PBEsol run on 2H-CuAlO2 [P63/mmc] (remark: without LO-TO splitting) finished: highest optical phonon frequency at Γ = 835 1/cm; vs experiment: CuAlO2 (delafossite, R-3m): highest zone-centre phonon 767 cm⁻¹ (powder, Raman spectroscopy)
PBEsol run on tetragonal LiInO2, ε_biax = -2.4% in the (001) plane (remark: without LO-TO splitting) finished: highest optical phonon frequency at Γ = 612 1/cm
PBE run on wurtzite AlN [P63mc] (remark: without LO-TO splitting) finished: highest optical phonon frequency at Γ = 706 1/cm; vs experiment: AlN (F-43m): highest zone-centre phonon 646 cm⁻¹ (film, infrared spectroscopic ellipsometry)
PBE run on 2H-Ag, uniaxial [0001] strain of +0.5% (remark: without LO-TO splitting) finished: highest optical phonon frequency at Γ = 156 1/cm
PET-OMAD-S (machine-learned potential) run on AuAlSTe [R3m, rhombohedral] (remark: without LO-TO splitting) finished: highest optical phonon frequency at Γ = 485 1/cm
PBEsol run on hexagonal perovskite RbNiCl3 (remark: without LO-TO splitting) finished: highest optical phonon frequency at Γ = 293 1/cm
PBE+D3(BJ) run on α-MgCl2, at 1 GPa (remark: without LO-TO splitting) finished: highest optical phonon frequency at Γ = 352 1/cm
PET-OMAD-S (machine-learned potential) run on AgAuHgSiS4 [I-4, tetragonal] (remark: without LO-TO splitting) finished: highest optical phonon frequency at Γ = 482 1/cm